Simulation summary

Formula, Symmetry, Functional, Result, experiment
VAl2Br8, "C2/m, monoclinic", r2SCAN+U+rVV10, maximum spin moment within an atomic sphere 2.59 μ_B, -
La2CrPdAs2O2, P-4m2, r2SCAN, maximum spin moment within an atomic sphere 2.86 μ_B, -
MnTi2, "Cmcm, orthorhombic", r2SCAN, maximum spin moment within an atomic sphere 0.74 μ_B, -
NpCd2Na3S6, "C2/m, monoclinic", r2SCAN, maximum spin moment within an atomic sphere 2.40 μ_B, -
Mn4NiAuN2, P-6m2, r2SCAN, maximum spin moment within an atomic sphere 3.28 μ_B; energy of the lowest competing magnetic order relative to the lowest altermagnetic order -247 meV per magnetic atom, -
FeZrScSi2, "C2/m, monoclinic", r2SCAN, maximum spin moment within an atomic sphere 1.90 μ_B, -
La3Ca, "P4/mmm, tetragonal", r2SCAN, maximum spin moment within an atomic sphere 0.10 μ_B, -
Rb3NaIrO6, R-3c, r2SCAN, maximum spin moment within an atomic sphere 0.34 μ_B; energy of the lowest competing magnetic order relative to the lowest altermagnetic order -0.3 meV per magnetic atom, -
Nb2CoCa3O9, "P2_1/c, monoclinic", r2SCAN+U, maximum spin moment within an atomic sphere 2.62 μ_B; average spin splitting within 1 eV below the valence band maximum 0.009 eV; average spin splitting within 1 eV above the conduction band minimum 0.016 eV, -
AlZnIr2Co2Hf2, "P-4m2, tetragonal", r2SCAN, maximum spin moment within an atomic sphere 1.30 μ_B; energy of the lowest competing magnetic order relative to the lowest altermagnetic order -6.3 meV per magnetic atom, -
VFeTe3, "P2_1/m, monoclinic", r2SCAN+rVV10, maximum spin moment within an atomic sphere 3.04 μ_B, -
CuCo3La4, "Pmm2, orthorhombic", r2SCAN, maximum spin moment within an atomic sphere 1.52 μ_B, -
AgCrSe2, P63/mmc, r2SCAN, maximum spin moment within an atomic sphere 2.90 μ_B; average spin splitting within 1 eV below the valence band maximum 0.005 eV; average spin splitting within 1 eV above the conduction band minimum 0.037 eV; energy of the lowest competing magnetic order relative to the lowest altermagnetic order 1.6 meV per magnetic atom, "AgCrSe2 (layered R3m, ordered Ag): ordered moment 2.58 μB (for Cr, 1.5 K, neutron powder diffraction)"
TiTaO4, I41md, r2SCAN+U, maximum spin moment within an atomic sphere 0.68 μ_B; energy of the lowest competing magnetic order relative to the lowest altermagnetic order -11 meV per magnetic atom, -
Mn2CaFr3F9, "P-3m1, trigonal", r2SCAN+U, maximum spin moment within an atomic sphere 4.31 μ_B, -
AmMgSi2O6, "C2/c, monoclinic", r2SCAN, maximum spin moment within an atomic sphere 6.30 μ_B, -
Mo2NiK2O8, "Cmce, orthorhombic", r2SCAN+U, maximum spin moment within an atomic sphere 1.69 μ_B; energy of the lowest competing magnetic order relative to the lowest altermagnetic order -3.7 meV per magnetic atom, -
VTiSr3O7, "I4mm, tetragonal", r2SCAN+U, maximum spin moment within an atomic sphere 0.76 μ_B, -
NpK2S3, "C2/m, monoclinic", r2SCAN+rVV10, maximum spin moment within an atomic sphere 2.95 μ_B, -
MnS2O8, "C2/m, monoclinic", r2SCAN+U+rVV10, maximum spin moment within an atomic sphere 2.75 μ_B, -
CdCeAsO, "P4/nmm, tetragonal", r2SCAN, maximum spin moment within an atomic sphere 0.93 μ_B, -
VSiO9P2, "P4/ncc, tetragonal", r2SCAN+U, maximum spin moment within an atomic sphere 0.73 μ_B; energy of the lowest competing magnetic order relative to the lowest altermagnetic order -0.2 meV per magnetic atom, -
RuFe2Ti3, "P4/mmm, tetragonal", r2SCAN, maximum spin moment within an atomic sphere 1.05 μ_B, -
Mn2Co, I4/mmm, r2SCAN, maximum spin moment within an atomic sphere 3.40 μ_B, -